{"compound": "SiS2-type beryllium bromide", "expt.": "formation enthalpy -88.4 kcal/mol (298 K)", "method": "optB88-vdW", "E_form [eV atom⁻¹]": -1.06}
{"compound": "TbN", "space_group": "Fm-3m", "expt.": "formation enthalpy -350 kJ/mol (powder, 298 K, oxide melt solution calorimetry)", "method": "PBEsol", "E_form [eV atom⁻¹]": -1.78}
{"compound": "HoPt3", "space_group": "Pm-3m", "method": "HSE06, corrected for spin-orbit coupling", "E_form [eV atom⁻¹]": -1.12}
{"compound": "rhombohedral VCl3 (vanadium(III) chloride)", "space_group": "R-3, No. 148", "expt.": "formation enthalpy -580.8 kJ/mol, or -1.505 eV/atom (298 K, standard value quoted from the CRC Handbook)", "method": "LDA", "E_form [eV atom⁻¹]": -1.44}
{"compound": "orthorhombic ScSI", "space_group": "Pmmn, No. 59", "method": "r2SCAN", "E_form [eV atom⁻¹]": -1.88}
{"compound": "YAl2", "space_group": "Fd-3m", "expt.": "formation enthalpy -160.4 kJ/mol (Calvet calorimetry)", "method": "r2SCAN+D3", "E_form [eV atom⁻¹]": -0.59}
{"compound": "orthorhombic Ni3(BO3)2 (nickel orthoborate)", "space_group": "Pnnm, No. 58", "method": "RPBE", "E_form [eV atom⁻¹]": -1.30}
{"compound": "zinc-blende CuCl", "space_group": "F-43m", "expt.": "formation enthalpy -137.2 kJ/mol (nantokite, 298 K)", "method": "r2SCAN+D4", "E_form [eV atom⁻¹]": -0.56}
{"compound": "stannite CZTSe", "expt.": "Cu2ZnSnSe4 (I-4): formation enthalpy -391.91 kJ/mol, or -0.50773 eV/atom (298 K, calorimetry from elements)", "method": "r2SCAN", "E_form [eV atom⁻¹]": -0.47}
{"compound": "orthorhombic platinum silicide", "expt.": "formation enthalpy -0.62 eV/atom (298.15 K)", "method": "MACE-MPA-0 (a learned potential that was trained on PBE), at its own relaxed structure and not DFT's", "E_form [eV atom⁻¹]": -0.69}
{"compound": "rock-salt KBr", "space_group": "Fm-3m", "expt.": "formation enthalpy -393.8 kJ/mol (single crystal, 298.15 K, solution calorimetry)", "method": "HSE06+D3", "E_form [eV atom⁻¹]": -1.97}
{"compound": "antifluorite lithium selenide", "expt.": "formation enthalpy -96 kcal/mol (298 K)", "method": "PBE+D3", "E_form [eV atom⁻¹]": -1.32}